Calculated properties

rhombohedral CoNi3 (space group R-3m, no. 166), +0.8% (0001) biaxial strain; MACE-MPA-0 (machine-learned potential); E(ε) − E(0): 1.876 meV/atom; average in-plane normal stress (+ tensile, − compressive): 3.363 GPa
trigonal TaHfMoS6 (space group P3m1, no. 156), at the lattice parameters of TaTiMoS6; rVV10; density of states within about 0.2 eV of the Fermi energy: 0.360 states/eV per atom
hexagonal NbS (space group P-6m2, no. 187), -1% (10-10) biaxial strain; SevenNet-0 (machine-learned potential); cell volume per atom: 15.7 Å³/atom [observed: unstrained NbS (P-6m2): volume 15.55 Å³/atom (diffraction)]
Sn2SSeTe2 (space group P3m1), -2% biaxial strain in the (0001) plane; LDA (VWN); theoretical E_g: 0.00 eV
Si4GeSn3 (space group R3m), +1% biaxial strain in the (0001) plane; r2SCAN; cell volume per atom: 26.0 Å³/atom
tetragonal ScZr4 (space group I4/m, no. 87); r2SCAN; c-axis resistivity scaling figure of merit (ρ_0λ): 8.707 10⁻¹⁶ Ω m²
trigonal InAl2N3 (space group P3m1, no. 156), +2% uniaxial strain parallel to [0001]; WC; E(ε) − E(0): 4.965 meV/atom; uniaxial stress (tension positive): 6.764 GPa
AlB2As3 (space group I-4m2); WC; theoretical minimum direct band gap: 0.613 eV
trigonal In2AlP2As (space group P3m1, no. 156), +0.5% (0001) biaxial strain; r2SCAN; unit-cell parameter a: 4.143 Å; cell length c: 10.06 Å; density ρ: 4.371 g/cm^3; nearest-neighbor distance averaged over all atoms: 2.477 Å; shortest Al–neighbor distance in the first coordination shell: 2.358 Å; first-shell Al bond distance (max.): 2.507 Å
TiGe (space group P63/mmc); HSE06; density of states within about 0.2 eV of the Fermi energy: 0.161 states/eV per atom; Fermi velocity averaged over the Fermi surface: 2.847 10⁵ m/s
cubic BeZn3Te4 (space group P-43m, no. 215); HSE06; theoretical E_g: 2.71 eV
trigonal KGeO6I (space group P312, no. 149), +2.4% uniaxial strain parallel to [1-100]; MACE-MPA-0 (machine-learned potential); cell volume per atom: 15.8 Å³/atom
WC-type RuB, +2% (10-10) biaxial strain; SG4; density of states within about 0.2 eV of the Fermi energy: 0.274 states/eV per atom; Fermi velocity averaged over the Fermi surface: 6.579 10⁵ m/s; E(ε) − E(0): 16.88 meV/atom; average in-plane normal stress (+ tensile, − compressive): 13.34 GPa
Nb4CN3 (space group P-3m1); PET-OMat-S (machine-learned potential); Hill-averaged shear modulus G_H: 158.5 GPa; VRH-averaged elastic modulus E: 406.4 GPa; single-crystal elastic constant C11: 527.1 GPa; single-crystal elastic constant C12: 209.0 GPa; single-crystal elastic constant C13: 188.8 GPa; single-crystal elastic constant C33: 569.1 GPa
monoclinic Ag2GeSeTe (space group P2_1/m, no. 11); PBEsol; Hill-averaged shear modulus G_H: 15.84 GPa; VRH-averaged elastic modulus E: 42.40 GPa; Poisson's ratio (Hill): 0.339; longitudinal wave velocity of the polycrystalline aggregate: 3.011 km/s; v_t (polycrystal): 1.487 km/s; elastic Debye temperature θ_D: 174.9 K
tetragonal Hf6MoWCo4 (space group I4/mmm, no. 139), at the lattice parameters of Al6MoWCo4; AM05; density of states within about 0.4 eV of the Fermi energy: 0.821 states/eV per atom